{"formula": "bismuth selenide", "case": "two-dimensional crystal", "xc": "PBE", "lattice parameter a [Å]": 4.178, "avg. NN distance rNN [Å]": 2.922, "vertical distance between the top and bottom atoms [Å]": 7.041}
{"formula": "NbNO", "sg": "I4_1md", "case": "(001) in-plane biaxial strain of +3%", "xc": "PBEsol", "lattice parameter a [Å]": 4.021, "unit cell dimension c [Å]": 9.774, "mass per unit volume [g/cm3]": 5.167, "avg. NN distance rNN [Å]": 1.937, "shortest bond length from Nb to its first coordination sphere [Å]": 1.898, "d_max from Nb to its first coordination shell [Å]": 2.083}
{"formula": "Ti5Ge3", "sg": "P6_3/mcm", "case": "uniaxial strain ∥ [1-100]: -1%", "xc": "PBEsol", "lattice parameter a [Å]": 7.451, "unit cell dimension c [Å]": 5.153, "mass per unit volume [g/cm3]": 6.087, "avg. NN distance rNN [Å]": 2.559, "shortest bond length from Ti to its first coordination sphere [Å]": 2.547, "d_max from Ti to its first coordination shell [Å]": 3.257, "expt.": "unstrained Ti5Ge3 (D8_8, P63/mcm): a = 7.56, c = 5.23 Å"}
{"formula": "Sb2STe2", "sg": "Cm", "case": "at p = 6 GPa", "xc": "r2SCAN+D3(BJ)", "lattice parameter a [Å]": 14.31, "length of lattice vector b [Å]": 4.005, "unit cell dimension c [Å]": 9.120, "mass per unit volume [g/cm3]": 6.756, "avg. NN distance rNN [Å]": 2.703, "shortest bond length from Sb to its first coordination sphere [Å]": 2.475}
{"formula": "HgCd3S2Se2", "sg": "P3m1", "xc": "PBEsol", "lattice parameter a [Å]": 4.226, "unit cell dimension c [Å]": 13.79, "mass per unit volume [g/cm3]": 5.916, "avg. NN distance rNN [Å]": 2.570, "shortest bond length from Hg to its first coordination sphere [Å]": 2.558, "d_max from Hg to its first coordination shell [Å]": 2.567}
{"formula": "WSeO6", "sg": "Pmma", "xc": "PBE", "lattice parameter a [Å]": 7.424, "length of lattice vector b [Å]": 7.350, "unit cell dimension c [Å]": 4.257, "mass per unit volume [g/cm3]": 5.130, "avg. NN distance rNN [Å]": 1.779}
{"formula": "Na2Mn2O3F2", "sg": "C2/m", "xc": "PBE+U", "lattice parameter a [Å]": 12.07, "length of lattice vector b [Å]": 8.288, "unit cell dimension c [Å]": 5.820, "β angle of the conventional unit cell [degrees]": 91.00}
{"formula": "Bi4Se3Te3", "sg": "Cm", "xc": "PBE+D3(BJ)", "lattice parameter a [Å]": 15.21, "length of lattice vector b [Å]": 4.182, "unit cell dimension c [Å]": 9.469, "mass per unit volume [g/cm3]": 8.042, "avg. NN distance rNN [Å]": 2.884, "β angle of the conventional unit cell [degrees]": 93.87}
{"formula": "K2S", "sg": "Fm-3m", "xc": "PBE", "lattice parameter a [Å]": 7.435, "mass per unit volume [g/cm3]": 1.782, "avg. NN distance rNN [Å]": 3.220, "expt.": "a = 7.391 Å (antifluorite), density = 1.805 g/cm³ (C1 (antifluorite))"}
{"formula": "NbMo", "sg": "Cmm2", "case": "(001) in-plane biaxial strain of -1%", "xc": "r²SCAN", "lattice parameter a [Å]": 3.182, "length of lattice vector b [Å]": 4.537, "unit cell dimension c [Å]": 13.75, "mass per unit volume [g/cm3]": 9.477, "avg. NN distance rNN [Å]": 2.744, "shortest bond length from Mo to its first coordination sphere [Å]": 2.691}
{"formula": "ZrWSe5", "sg": "I4mm", "xc": "PBE", "lattice parameter a [Å]": 6.869, "unit cell dimension c [Å]": 12.22, "mass per unit volume [g/cm3]": 3.860, "avg. NN distance rNN [Å]": 2.421, "shortest bond length from Zr to its first coordination sphere [Å]": 2.516, "d_max from Zr to its first coordination shell [Å]": 2.579}
{"formula": "TaNbP4", "sg": "Cm", "case": "uniaxial strain ∥ [100]: +2.4%", "xc": "PBEsol", "lattice parameter a [Å]": 9.037, "length of lattice vector b [Å]": 3.236, "unit cell dimension c [Å]": 7.480, "mass per unit volume [g/cm3]": 6.959, "avg. NN distance rNN [Å]": 2.465, "shortest bond length from Nb to its first coordination sphere [Å]": 2.556}
{"formula": "rock-salt NaCl", "sg": "Fm-3m", "case": "-1.5% uniaxial strain along [111]", "xc": "PBEsol", "lattice parameter a [Å]": 5.584, "mass per unit volume [g/cm3]": 2.230, "avg. NN distance rNN [Å]": 2.792, "shortest bond length from Cl to its first coordination sphere [Å]": 2.792, "d_max from Cl to its first coordination shell [Å]": 2.792, "average strain perpendicular to the loading direction [%]": 0.460, "expt.": "unstrained NaCl (Fm-3m): a = 5.64 Å (298 K); unstrained NaCl (halite, Fm-3m): density = 2.17 g/cm³ (from specific gravity)"}
{"formula": "HFeO2", "sg": "P-1", "case": "at p = 2 GPa", "xc": "PBEsol", "lattice parameter a [Å]": 3.067, "length of lattice vector b [Å]": 3.751, "unit cell dimension c [Å]": 6.133, "mass per unit volume [g/cm3]": 4.318, "avg. NN distance rNN [Å]": 1.563, "shortest bond length from H to its first coordination sphere [Å]": 1.204, "expt.": "HFeO2 (phase not stated) at ambient pressure: density = 4.26 g/cm³"}
{"formula": "gold dioxide", "sg": "Cmcm", "case": "uniaxial strain ∥ [100]: -0.8%", "xc": "PBE+D3(BJ)", "lattice parameter a [Å]": 3.018, "length of lattice vector b [Å]": 10.80, "unit cell dimension c [Å]": 5.133, "mass per unit volume [g/cm3]": 9.092, "avg. NN distance rNN [Å]": 1.981, "shortest bond length from O to its first coordination sphere [Å]": 1.980}
{"formula": "LaPd2Ga3", "sg": "P6/mmm", "xc": "r²SCAN", "lattice parameter a [Å]": 5.431, "unit cell dimension c [Å]": 4.305, "mass per unit volume [g/cm3]": 8.469, "avg. NN distance rNN [Å]": 2.742, "shortest bond length from Pd to its first coordination sphere [Å]": 2.663, "d_max from Pd to its first coordination shell [Å]": 2.663, "expt.": "a = 5.444, c = 4.276 Å (diffraction)"}